Simulation summary

PET-OMAD-S (machine-learned potential) gives Cs2AgBiI4Br2 [I4/mmm] a ΔE_f of -1.08 eV per atom.

DFT-r2SCAN predicts that Si5CGe4 [R3m] has an electronic density of states near the Fermi level (within about 0.2 eV) of 0.063 states/eV per atom.

rSCAN predicts that a two-dimensional crystal of WSSe [R3m] (N = 3 layers) has a calculated E_g (direct) of 0.456 eV. As measured, WSSe (alloy, P63/mmc) has an optical gap of 1.77 eV (1 layer, micro-photoluminescence peak).

PBE+D4 predicts that a neutral Sb-on-Te antisite (Sb_Te) (site 3 of 5) in BiSb3SeTe5 [Cm] (30-atom host supercell, chemical potentials taken from the elemental phases) (remark: doubtful: it includes the strain energy of another functional's geometry) has a formation enthalpy of 0.89 eV.